Computed values

Crystal & Space group & Theory & Remark & Total magnetic moment per atom [Bohr magnetons per atom] & measured \\
\hline
rhombohedral ZrH (zirconium monohydride) & R$\bar{3}$m, rhombohedral & DFT-r2SCAN & - & 0.0 & - \\
triclinic SnCoF$_8$ & P$\bar{1}$, triclinic & r2SCAN+U & - & 0.0 & - \\
hexagonal Rh$_3$Gd$_7$ & P6$_3$mc, hexagonal & DFT-r2SCAN & - & 5.4 & - \\
CsCl-type AgLi & Pm$\bar{3}$m, cubic & DFT-r2SCAN & - & 0.0 & - \\
orthorhombic CuCsF$_6$ & Pnnm, orthorhombic & DFT-r2SCAN & - & 0.0 & - \\
orthorhombic AuTlSe & Cmme, orthorhombic & r2SCAN+rVV10 & - & 0.0 & - \\
orthorhombic ZnHoCsTe$_3$ & Cmcm, orthorhombic & DFT-PBE & 4f moments left out & 0.0 & - \\
orthorhombic Pt$_2$Lu$_7$S$_2$ & Imm2, orthorhombic & DFT-PBE & - & 0.0 & - \\
rhombohedral AlGaAs$_2$ & R3m, rhombohedral & DFT-r2SCAN & - & 0.0 & - \\
monoclinic Mn$_2$Zn$_7$O$_9$ & Cm, monoclinic & r2SCAN+U & - & 0.0 & - \\
hexagonal CuNa$_6$F$_8$ & P$\bar{6}$m2, hexagonal & DFT-r2SCAN & - & 0.0 & - \\
orthorhombic TaCuNa$_2$Se$_4$ & I222, orthorhombic & DFT-HSE06 & - & 0.0 & - \\
ZrNiAl-type AlPdY & - & DFT-r2SCAN & - & 0.0 & - \\
M'-type gadolinium tantalate & - & r2SCAN+rVV10 & - & 0.0 & GdTaO4 (C2/c): saturation moment per atom 1.147 μB (powder, saturating magnetisation at 2 K and 9 T) \\
rhombohedral Ag$_{10}$MnO$_2$ & R$\bar{3}$m, rhombohedral & DFT-r2SCAN & - & 0.0 & - \\
monoclinic TaMn$_2$As$_2$F$_3$ & C2, monoclinic & PBE0 & - & 0.0 & - \\
tetragonal Ni$_2$Rb$_3$Cs$_4$F$_{11}$ & I4mm, tetragonal & r2SCAN+U & - & 0.0 & - \\
orthorhombic HgH$_2$ (mercury dihydride) & Cmc2$_1$, orthorhombic & r2SCAN+D4 & - & 0.0 & - \\
rhombohedral RbGeBr3 & R3m & DFT-PBE & - & 0.0 & - \\
LiSnBi & F-43m & DFT-r2SCAN & - & 0.0 & - \\
rhombohedral Bi$_2$AgRbSe$_4$ & R3m, rhombohedral & r2SCAN+rVV10 & - & 0.0 & - \\
RbInTe3 & P21/c & r2SCAN+rVV10 & - & 0.0 & - \\
Li2BaBeAs2 & C2/m & DFT-r2SCAN & - & 0.0 & - \\
tetragonal TaBS$_4$ & I4$_1$/amd, tetragonal & DFT-r2SCAN & - & 0.0 & - \\
Rb2Sn2IF5 & Cm & DFT-HSE06 & - & 0.0 & - \\
orthorhombic Fe$_3$Mn$_2$ZrP$_3$ & Amm2, orthorhombic & DFT-r2SCAN & - & 0.0 & - \\
monoclinic Sr$_2$Cu$_3$O$_8$B$_2$ & C2/m, monoclinic & DFT-PBE & - & 0.1 & - \\
tetragonal Ru$_2$MgP$_2$ & I4/mmm, tetragonal & DFT-PBE & - & 0.0 & - \\
rhombohedral ZnCo$_6$ & R$\bar{3}$, rhombohedral & DFT-r2SCAN & - & 1.5 & - \\
BaMn2O4 & Ama2 & r2SCAN+U+rVV10 & - & 0.0 & - \\
orthorhombic Hg$_3$Tl$_2$Se$_4$ & Pnna, orthorhombic & r2SCAN+rVV10 & - & 0.0 & - \\
tetragonal FeCuSr$_2$N$_2$ & P4$_2$/mnm, tetragonal & DFT-r2SCAN & - & 0.0 & - \\